compound  space group  case  theory  remark  result  measured
ZnAl3C3  R3m  (11-20) surface, 8.4 Å film  PBEsol  -  electron work function 4.9 eV  -
AgCu5Sn2  Pmm2, orthorhombic  point defect Cd_Sn (site 1 of 2), 25% Cd-doped  PBEsol  -  N(E) within ~0.4 eV of EF 0.284 states/eV per atom  -
δ-GaSe  -  ultrathin sheet, 2L  PBE0@PBE  -  ionisation energy 6.2 eV  GaSe (P-6m2): ionisation energy 5.4 eV (ultraviolet photoemission in ultrahigh vacuum)
rock-salt PbSe  -  -  PBE  -  shear modulus (VRH average) 26.50 GPa; Young's modulus (Voigt–Reuss–Hill average) 66.79 GPa; single-crystal elastic constant C11 112.6 GPa; single-crystal elastic constant C12 13.28 GPa; single-crystal elastic constant C44 16.92 GPa; ν_VRH 0.260  shear modulus 26.2 GPa (isotropic average of measured elastic constants), Young's modulus 66.9 GPa (clausthalite), C11 124 GPa (cubic), C12 19.3 GPa (rock salt, 298 K), C44 15.91 GPa (298 K), Poisson's ratio 0.27 (polycrystal)
Mo2SSe2Te  P21/m, monoclinic  point defect V_Te (q = 0), supercell size: 24 atoms  PBE+D3(BJ)  -  average nearest-neighbor outward relaxation at the defect site -0.077 Å; largest atomic shift in the host crystal 0.103 Å  -
rock-salt ZnO  -  -  PBEsol+D3(BJ)  -  theoretical bandgap energy 1.0 eV  ZnO (wurtzite, P63mc): band gap 3.4 eV (300 K)
TiSiO4(100) surface  Cmmm, orthorhombic  d_slab = 12.6 Å  HSE06  -  ionisation energy 8.7 eV  -
La3Pb7(010) surface  Cmmm, orthorhombic  d_slab = 13.0 Å  LDA  -  specific surface energy 0.8 J m⁻²  -
NiPd(11-20) surface  R-3m, rhombohedral  d_slab = 6.6 Å  PBE  -  specific surface energy 1.8 J m⁻²  -
WMoTe4  Pmn21  sheet, 2 layers  LDA  doubtful: it includes the strain energy of another functional's geometry  energy of cleavage 0.2 J m⁻²  -
luzonite-type In0.75Ga0.25As  P-43m, cubic  -  PBEsol  -  ΔEf -0.2 eV atom⁻¹  -
Nb2CN  R-3m, rhombohedral  -  LDA  -  a-axis lattice constant 3.113 Å; c 15.24 Å; ρ 8.249 g/cm^3; avg. NN distance rNN 2.177 Å; minimum interatomic distance 2.153 Å  -
TiMo3S8  P-6m2, hexagonal  point defect V_Mo (q = 0) (site 1 of 2), 36-atom cell, chemical potentials of the pure elements  PET-OMAD-S (machine-learned potential)  doubtful: it includes the strain energy of another functional's geometry  E_f 6.5 eV  -
TaNb2N3(010) surface  Cm, monoclinic  d_slab = 7.3 Å  PBE  -  N(E) within ~0.2 eV of EF 0.544 states/eV per atom  -
SnS  Pnma  -  HSE06  -  theoretical bandgap energy 1.0 eV  band gap 1.16 eV (orthorhombic (GeS-type, Pnma), single crystal, 20 K, x-polarised optical absorption)
SnC3Si12  P3m1, trigonal  -  PBEsol  -  N(E) within ~0.4 eV of EF 0.141 states/eV per atom; mixing energy relative to SnSi3 and CSi3 in the P3m1 structure 40.94 meV atom⁻¹  -
chalcopyrite CuGaS2  I-42d  (110) surface, 3.8 Å film  revPBE  -  ionisation energy 5.7 eV  -
alpha-cristobalite SiO2(001) surface  P41212, tetragonal  d_slab = 10.6 Å  PBE  -  theoretical minimum direct band gap 3.677 eV  bulk SiO2 (P42/mnm): optical gap 8.75 eV (single crystal, 290 K, optical absorption threshold)
delta-TiN  -  point defect Sn_Ti, 1 in every 16 substituted  LAK  doubtful: it includes the strain energy of another functional's geometry  energy of substitution 6.4 eV  -
TiPdSi2(100) surface  Pmn21, orthorhombic  d_slab = 3.9 Å  PBE  -  avg. NN distance rNN 2.487 Å; film thickness t from the outermost nuclear positions 2.373 Å; minimum interatomic distance 2.471 Å  -
WAs(110) surface  I41md, tetragonal  d_slab = 4.7 Å  PET-OMAD-S (machine-learned potential)  -  specific surface energy 1.2 J m⁻²  -
rock-salt ScN(110) surface  Fm-3m, cubic  d_slab = 14.2 Å  RPBE  -  electron work function 3.0 eV  -
Mg4ZnCdO6  Pm, monoclinic  point defect V_Mg (q = 0) (site 2 of 4), supercell size: 24 atoms  LDA  -  cell spin magnetic moment 2 μ_B; max. atomic spin moment ms 0.362 μ_B  -
In2Ga2AlP5(010) surface  Cm, monoclinic  d_slab = 7.9 Å  PBEsol  -  ionisation energy 5.4 eV  -